First-principles data

Calculations on rocksalt ZnTe with r2SCAN yield a crystallographic density D_x of 6.819 g/cm^3, a nearest-neighbor distance averaged over all atoms of 2.864 Å, an a of 5.728 Å and an average distance from the Te site to its 6 nearest neighbors of 2.864 Å. Measurements on ZnTe (cubic, F-43m) find a density of 5.636 g/cm³ (single crystal, 298 K).

Calculations on monoclinic MgBiSbF8 (Cm, monoclinic) with r2SCAN+D3(BJ) yield a crystallographic density D_x of 5.457 g/cm^3, a nearest-neighbor distance averaged over all atoms of 2.021 Å, an a of 9.526 Å, a b-axis length of 7.078 Å, a c-axis lattice parameter of 4.843 Å and an interaxial angle β in the conventional cell of 109.1 degrees.

Calculations on tetragonal Au3P2 (P-4m2, tetragonal) with r2SCAN yield a crystallographic density D_x of 11.91 g/cm^3, a nearest-neighbor distance averaged over all atoms of 2.557 Å, an a of 3.738 Å, a c-axis lattice parameter of 6.515 Å and an average distance from the Au site to its first coordination shell of 2.636 Å.

Calculations on hexagonal SiP (P63/mmc, hexagonal) with r2SCAN+D3(BJ) yield a crystallographic density D_x of 3.270 g/cm^3, a nearest-neighbor distance averaged over all atoms of 2.469 Å, an a of 3.410 Å, a c-axis lattice parameter of 5.956 Å and a shortest interatomic distance involving Si of 2.469 Å. When SiP (Cmc21) is measured, the density is 2.4 g/cm³ (powder).

Calculations on tetragonal Mo4WRu3 (P4/mmm, tetragonal) with r2SCAN yield a crystallographic density D_x of 11.99 g/cm^3, a nearest-neighbor distance averaged over all atoms of 2.684 Å, an a of 3.200 Å, a c-axis lattice parameter of 11.78 Å and an average distance from the Mo site to its first coordination shell of 2.818 Å.

Calculations on PtN2 (Pa-3) with r2SCAN yield a crystallographic density D_x of 13.23 g/cm^3, a nearest-neighbor distance averaged over all atoms of 1.639 Å, an a of 4.821 Å and an average distance from the N site to its 4 nearest neighbors of 1.917 Å. As measured, it has a = 4.804 Å (synchrotron X-ray diffraction).

With r2SCAN, we obtain for CoNiAl2 (P4/mmm) a crystallographic density D_x of 6.189 g/cm^3, a nearest-neighbor distance averaged over all atoms of 2.458 Å, an a of 2.822 Å, a c-axis lattice parameter of 5.782 Å and an average distance from the Al site to its 12 nearest neighbors of 2.583 Å.

Calculations on rhombohedral SrCaNCl (R3m, rhombohedral) with r2SCAN yield a crystallographic density D_x of 3.517 g/cm^3, a nearest-neighbor distance averaged over all atoms of 2.627 Å, an a of 3.763 Å, a c-axis lattice parameter of 20.46 Å and a shortest interatomic distance involving Ca of 2.481 Å.

With r2SCAN, we obtain for HfTiGe2O8 (I-4) a crystallographic density D_x of 6.987 g/cm^3, a nearest-neighbor distance averaged over all atoms of 1.820 Å, an a of 4.776 Å, a c-axis lattice parameter of 10.41 Å, a mean interatomic distance between hafnium and its 8 nearest neighbouring atoms of 2.180 Å and a mean interatomic distance between titanium and its 8 nearest neighbouring atoms of 2.120 Å.

With r2SCAN, we obtain for RhCu2In (P4/mmm) a crystallographic density D_x of 10.10 g/cm^3, a nearest-neighbor distance averaged over all atoms of 2.684 Å, an a of 3.796 Å, a c-axis lattice parameter of 3.935 Å and an average distance from the Rh site to its 12 nearest neighbors of 2.717 Å.

With r2SCAN, we obtain for cubic HfAgCu4 (F-43m, cubic) a crystallographic density D_x of 10.92 g/cm^3, a nearest-neighbor distance averaged over all atoms of 2.576 Å, an a of 6.902 Å and an average distance from the Ag site to its 16 nearest neighbors of 2.893 Å.

Calculations on monoclinic ordered InP0.5Sb0.5 (Cm, monoclinic) with HSE06 yield a crystallographic density D_x of 5.288 g/cm^3, a nearest-neighbor distance averaged over all atoms of 2.627 Å, an a of 14.55 Å, a b-axis length of 4.395 Å, a c-axis lattice parameter of 7.629 Å and an interaxial angle β in the conventional cell of 100.1 degrees.

Calculations on rhombohedral ordered Al0.4In0.6P0.8Sb0.2 (R3m, rhombohedral) with r2SCAN yield a crystallographic density D_x of 4.242 g/cm^3, a nearest-neighbor distance averaged over all atoms of 2.481 Å, an a of 4.133 Å, a c-axis lattice parameter of 51.14 Å and an average distance from the In site to its first coordination shell of 2.574 Å.

Calculations on Ag6N2O6SeS (R3) with HSE06 yield a crystallographic density D_x of 5.963 g/cm^3, a nearest-neighbor distance averaged over all atoms of 1.796 Å, an a of 8.505 Å, a c-axis lattice parameter of 11.77 Å, a mean interatomic distance between selenium and its 4 nearest neighbouring atoms of 1.673 Å and a mean interatomic distance between sulfur and its 4 nearest neighbouring atoms of 1.510 Å.

With HSE06, we obtain for triclinic TlCdInI5Br (P1, triclinic) a crystallographic density D_x of 5.008 g/cm^3, a nearest-neighbor distance averaged over all atoms of 2.916 Å, an a of 7.500 Å, a b-axis length of 7.489 Å, a c-axis lattice parameter of 7.727 Å and a mean interatomic distance between bromine and its 2 nearest neighbouring atoms of 2.789 Å.

With r2SCAN, we obtain for hexagonal LaZrZn6 (P-6m2, hexagonal) a crystallographic density D_x of 7.053 g/cm^3, a nearest-neighbor distance averaged over all atoms of 2.740 Å, an a of 6.256 Å, a c-axis lattice parameter of 4.323 Å and an average distance from the La site to its 12 nearest neighbors of 3.067 Å.